Calculated properties

Crystal	Space group	Case	Method	Remark	Result	measured
SiGe3O8	Immm	-	GGA-PBEsol	-	hole effective mass (harmonic mean over directions) 1.265 mₑ; Hill shear modulus 145.2 GPa; VRH Young's modulus 363.2 GPa; maximum zone-centre vibrational frequency of the computational cell 847.2 cm^-1; excess enthalpy over a mechanical mixture of P42/mnm GeO₂ and P42/mnm SiO₂ 16.87 meV atom⁻¹; Poisson's ratio from the Hill-averaged bulk and shear moduli 0.251	-
alpha-MgH2	P42/mnm	-	PET-OMAD-S (machine-learned potential)	-	volume per atom 10 Å³/atom	volume 10.27 Å³/atom (diffraction)
AgAl6	R-3	-	EAM (force field)	without LO-TO splitting	maximum zone-center phonon frequency (no LO-TO splitting) 270 cm^-1	-
rock-salt calcium sulfide	Fm3̄m, No. 225	ε = +2% along [001], all other strain components zero	PBE+D4	-	calculated Eg 2.4 eV	unstrained CaS (NaCl structure, Fm-3m): band gap 4.43 eV (2 K, indirect, X-Gamma)
InTi₃N₄	Pm3̄m, No. 221	-	GGA-PBEsol	-	longitudinal sound velocity vl (polycrystalline) 8.488 km/s; speed of sound (shear waves, polycrystal) 4.869 km/s; Debye temperature ΘD from the average sound velocity 742.4 K	-
MoWSi	R3m, No. 160	-	r²SCAN	doubtful: the cell is unstable against strain in DFT	C11 218.4 GPa; C12 335.8 GPa; C13 184.7 GPa; C33 374.6 GPa; C44 -11.35 GPa	-
Heusler AlRu₂Nb	-	external pressure of 3 GPa	AM05	-	density of electronic states g(E) within roughly 0.2 eV on either side of the Fermi level 0.086 states/eV per atom	-
alpha-tantalum hemicarbide	-	-	GGA-PBEsol	-	out-of-plane (c-axis) ρλ product 19.91 10⁻¹⁶ Ω m²	-
L12 InAg₃	-	external pressure of 7.5 GPa	DFT-LDA	-	average Fermi velocity 12.98 10⁵ m/s	-
NbTiC	R3m, No. 160	-	GGA-PBE	-	density of electronic states g(E) within roughly 0.2 eV on either side of the Fermi level 0.752 states/eV per atom; average Fermi velocity 3.250 10⁵ m/s	-
CdTe	Cmc21	-	GGA-PBE	-	me* 0.06 mₑ	CdTe (F-43m): electron mass 0.096 m_e
rock-salt scandium antimonide	-	external pressure of 1.5 GPa	GGA-PBEsol	without LO-TO splitting	maximum zone-center phonon frequency (no LO-TO splitting) 230 cm^-1	-